Al2GaP2As (space group P3m1, trigonal), [11-20] axis strained uniaxially by +1% | MACE-MPA-0+D3(BJ) (machine-learned potential) | mean atomic volume: 21.1 Å³ per atom
cadmium lead sulfide Cd3PbS4 (space group Cmmm, orthorhombic) | PBEsol | mean atomic volume: 21.1 Å³ per atom
magnesium iron oxide MgFe2O4 (space group Fd-3m, cubic) | CHGNet 0.3.0 (machine-learned potential) (remark: not the ground state) | mean atomic volume: 11.1 Å³ per atom; vs experimental value: volume = 10.43 Å³/atom (diffraction)
ordered Na0.5Li0.5I3O8 (space group P-4, tetragonal), under biaxial strain of +1.6% in the (100) plane | PET-OMat-S (machine-learned potential) (remark: doubtful: the cells may differ in a second way, such as a distortion that only some of them made, so their differences needn't come from the stated change) | mean atomic volume: 16.7 Å³ per atom
ordered MnIrSn0.5Si0.5 (space group Pmn2_1, orthorhombic) | PBE | mean atomic volume: 15.8 Å³ per atom
SrCaTiSnO6 (space group I-4, tetragonal), under biaxial strain of -0.5% in the (100) plane | PET-OMat-S (machine-learned potential) | mean atomic volume: 12.5 Å³ per atom
ordered Mg2Ge0.5Si0.5O4 (space group P3m1, trigonal) | AM05 | mean atomic volume: 11.0 Å³ per atom
Au4N3Cl3 (space group C2, monoclinic), [010] axis strained uniaxially by +2% | PET-OMat-S (machine-learned potential) | mean atomic volume: 20.0 Å³ per atom
Ge5C7 (space group Cm), -0.75% biaxial strain in the (010) plane | r²SCAN | mean atomic volume: 12.2 Å³ per atom
ScGe2SbTe5 (space group P3m1, trigonal) | rev-vdW-DF2 | mean atomic volume: 29.2 Å³ per atom
hafnium titanium iridium silicide Hf2Ti5IrSi8 (space group Pm, monoclinic), under biaxial strain of +3.6% in the (010) plane | r²SCAN | mean atomic volume: 15.8 Å³ per atom
ordered Hf0.5Zr0.5N (space group P4/mmm, tetragonal), at 3 GPa | PBEsol | mean atomic volume: 11.4 Å³ per atom
molybdenum ruthenium nitride MoRuN (space group I-4m2, tetragonal) | PBE | mean atomic volume: 11.9 Å³ per atom
BaGe (space group Cmcm) | LDA | mean atomic volume: 30.4 Å³ per atom; vs experimental value: volume = 32.45 Å³/atom (diffraction)
Cu-Al compound Cu15Al4 (space group P4/mmm, tetragonal), under biaxial strain of -3% in the (001) plane | PBE | mean atomic volume: 12.5 Å³ per atom
mercury oxide Hg2O (space group Pn-3m, cubic) | LDA | mean atomic volume: 21.9 Å³ per atom
PdSe2 (space group Pa-3) | PET-MAD-S 1.6 (machine-learned potential) | mean atomic volume: 20.5 Å³ per atom; vs experimental value: PdSe2 (Pbca): volume = 21.20 Å³/atom (diffraction)
tantalum carbide TaC (space group P6_3/mmc, hexagonal) | PBE | mean atomic volume: 13.1 Å³ per atom; vs experimental value: TaC (Fm-3m): volume = 11.04 Å³/atom (diffraction)
LiNi2O2F (space group P4/nmm, tetragonal) | PBE+U | mean atomic volume: 9.1 Å³ per atom
calcium niobium tin oxide Ca2NbSnO6 (space group P4/mmm, tetragonal) | PBEsol | mean atomic volume: 12.9 Å³ per atom
ruthenium palladium silicide RuPdSi4 (space group P4/mmm, tetragonal) | PET-OMat-S (machine-learned potential) | mean atomic volume: 15.7 Å³ per atom
SrCuSb (space group P63/mmc), +2% biaxial strain in the (0001) plane | r²SCAN | mean atomic volume: 26.9 Å³ per atom
Ni8As6BiSb (space group Fmm2, orthorhombic), [001] axis strained uniaxially by -1.5% | PBE | mean atomic volume: 15.6 Å³ per atom
calcium aluminum zirconium oxide CaAl2ZrO6 (space group P4/mmm, tetragonal) | PBE | mean atomic volume: 10.0 Å³ per atom
Al3As2Sb (space group I-4m2, tetragonal), I-4m2 site ordering | SevenNet-l3i5 (machine-learned potential) | mean atomic volume: 26.0 Å³ per atom
rock-salt LaSe (space group Fm-3m) | r²SCAN | mean atomic volume: 28.5 Å³ per atom; vs experimental value: volume = 27.82 Å³/atom (diffraction)
ruthenium lead germanide Ru6PbGe (space group P-6m2, hexagonal) | SevenNet-l3i5 (machine-learned potential) | mean atomic volume: 15.2 Å³ per atom
4H-Si (space group P6_3/mmc, hexagonal) | PBE | mean atomic volume: 20.4 Å³ per atom; vs experimental value: Si (Fd-3m): volume = 20.02 Å³/atom (diffraction)
lithium zirconium nitride Li2ZrN2 (space group P-3m1, trigonal) | PET-OMat-S+D3(BJ) (machine-learned potential) | mean atomic volume: 9.8 Å³ per atom
ordered Cd0.2Hg0.8S (space group Imm2, orthorhombic) | PBEsol | mean atomic volume: 25.4 Å³ per atom
willemite-II Si3N4 (space group I-43d), -1.2% uniaxial strain along [111] | PBE | mean atomic volume: 9.7 Å³ per atom; vs experimental value: unstrained Si3N4 (P63/m): volume = 10.42 Å³/atom (diffraction)
potassium nickel fluoride KNi3F7 (space group Imma, orthorhombic) | PBE+U | mean atomic volume: 12.7 Å³ per atom